1. Pt3B in No. 182: vdW-DF-cx average volume per atom 14 Å3/atom
2. GaLi2F5 in No. 123: PET-MAD-S 1.6 (machine-learned potential) average volume per atom 13 Å3/atom
3. ZnBeTe2 in No. 156, -1.5% equibiaxial strain in (0001): PET-OMat-S (machine-learned potential) average volume per atom 25 Å3/atom
4. gadolinium orthotantalate in No. 13: r²SCANh average volume per atom 13 Å3/atom [measured: volume = 12.61 Å³/atom (diffraction)]
5. HgSr2O3 in No. 166: SCAN+rVV10 average volume per atom 19 Å3/atom
6. CaBa in No. 164: DFT (r2SCAN) average volume per atom 53 Å3/atom
7. AlGaCu2S2Se2 in No. 5: MACE-MPA-0 (machine-learned potential) average volume per atom 21 Å3/atom
8. Mg2In2IBr3Cl2 in Fmmm: MACE-MPA-0 (machine-learned potential) average volume per atom 30 Å3/atom
9. SnAg2GeTe4 in No. 42: PET-OMat-S (machine-learned potential) average volume per atom 34 Å3/atom
10. cubic cesium hexabromohafnate: DFT (r2SCAN) average volume per atom 37 Å3/atom
11. Zr4GaSiC2 in P-6m2: HSE03 average volume per atom 16 Å3/atom
12. Mg2CaSb2 in No. 164: DFT (LDA) average volume per atom 27 Å3/atom [measured: volume = 28.51 Å³/atom (diffraction)]
13. potassium tribromide in No. 2: B1WC average volume per atom 39 Å3/atom
14. Ir6TiHf in No. 225: DFT (r2SCAN) average volume per atom 15 Å3/atom
15. In2AsBi in No. 122: hybrid DFT (HSE06) average volume per atom 33 Å3/atom
16. GaTlF4 in No. 123: PET-MAD-S 1.6 (machine-learned potential) average volume per atom 15 Å3/atom
17. Al5As3Sb2 in No. 160: DFT (r2SCAN) average volume per atom 25 Å3/atom
18. carbon dioxide in No. 5, -1% equibiaxial strain in (001): DFT-PBEsol average volume per atom 9 Å3/atom [measured: unstrained CO2 (Pa-3): volume = 14.82 Å³/atom (150 K, diffraction)]
19. 2H-germanium, +1.2% equibiaxial strain in (11-20): DFT (r2SCAN) average volume per atom 23 Å3/atom [measured: unstrained Ge (Fd-3m): volume = 22.63 Å³/atom (298 K, diffraction)]
20. AlPtNb6 in No. 200: DFT (LDA) average volume per atom 17 Å3/atom
21. Cu3Te2 in No. 155: DFT (LDA) average volume per atom 19 Å3/atom
22. GaAlTl4La6 in No. 12: hybrid DFT (HSE06) average volume per atom 30 Å3/atom
23. AlCu2Mo in No. 194: DFT-PBEsol average volume per atom 14 Å3/atom
24. diantimony trisulfide in No. 14: PET-OMat-S+D3(BJ) (machine-learned potential) (remark: doubtful: it relaxed to a cell whose proportions differ from the given one's by over 8%) average volume per atom 24 Å3/atom [measured: Sb2S3 (Pnma): volume = 24.22 Å³/atom (128 K, diffraction)]